First-principles data

CuEuSF (P4/nmm, no. 129); PBEsol; a-axis length: 3.834 angstrom; cell length c: 8.467 angstrom; density ρ: 7.112 g/cm³; mean NN distance: 2.415 angstrom; minimum first-shell coordination distance d_min of S: 2.386 angstrom; longest S bond length in the first coordination shell: 2.386 angstrom [experiment: a = 3.947, c = 8.643 Å]
beta-Cr2N (P-31m, no. 162), under 4 GPa; LAK; density of electronic states g(E) within roughly 0.2 eV on either side of the Fermi level: 0.980 states/eV per atom